| compound | symmetry | case | experimental value | method | result |
|---|---|---|---|---|---|
| zirconium molybdate | - | 2D sheet | - | HSE06@PBE | ionization potential 9.99 eV |
| wurtzite cadmium oxide | - | (112̄0) biaxial strain, ε = +1% | - | DFT-PBEsol | strain normal to the (11-20) plane -1.429 % |
| orthorhombic Hf₂O₈SiZr | Amm2 | - | - | DFT (LDA) | volume 10.3 Å³ per atom |
| hexagonal H₃O₉P₃Sc₂ | P6₃/m | (0001) biaxial strain, ε = +0.75% | unstrained H3O9P3Sc2 (P63/m): volume 13.52 Å³/atom (293 K, diffraction) | DFT-PBE | volume 14.7 Å³ per atom |